DFT results

We ran DFT-r2SCAN on Ga8Pt3La3 in C2/m and found that its formation energy is -0.86 eV/atom.
When MnMgP in Pnma is calculated with DFT-r2SCAN, the states at the Fermi level is 0.32 per eV per atom.
When Mg2K4Cs2O5 in C2/m is calculated with DFT-r2SCAN, the mean Bader basin volume (Cs) is 36.9 Å³, the mean Bader basin volume (K) is 20.5 Å³, the mean Bader basin volume (Mg) is 6.4 Å³ and the mean Bader basin volume (O) is 22.5 Å³.
When GaTiSbO6 in P42nm is calculated with DFT-r2SCAN, the hole mass (in the ab plane) is 1.5 m_e and the hole mass (along c) is 2.0 m_e.
When KLiReF6 in P-31c is calculated with DFT-r2SCAN, the electrons per atom (filled shells, K 3p) is 6.0, the band centre from the valence band top (filled shells, K 3p) is -12.33 eV, the electrons per atom (filled shells, Re 5d) is 4.3, the band centre from the valence band top (filled shells, Re 5d) is -3.45 eV, the electrons per atom (filled shells, F 2p) is 5.6 and the band centre from the valence band top (filled shells, F 2p) is -5.11 eV.
When Bi3In2 in P1 is calculated with r²SCAN+rVV10, the volume is 31.4 Å³/atom.
We ran DFT-r2SCAN on Zr2Pr2O5Se2 in I4/mmm and found that its electron effective mass is 0.77 m_e.
As measured, V8Ga41 (R-3) has a volume of 17.03 Å³/atom (diffraction). We ran DFT-r2SCAN on V8Ga41 in R-3 and found that its volume is 16.7 Å³/atom.
We ran r²SCAN+rVV10 on C10H12AgN7O3 in P-1 and found that its mean Bader charge (Ag) is 0.63 e, its mean Bader charge (C) is 0.62 e, its mean Bader charge (O) is -0.58 e, its mean Bader charge (N) is -0.98 e and its mean Bader charge (H) is 0.15 e.
We ran r²SCAN+rVV10 on C8H12ClN3O in P-1 and found that its distance to the next valence band is 0.21 eV.
When Ca4CdTe5 in R-3m is calculated with r²SCAN+rVV10, the volume is 31.1 Å³/atom.
We ran r²SCAN+rVV10 on AuTa2S6 in C2/m and found that its volume is 19.9 Å³/atom.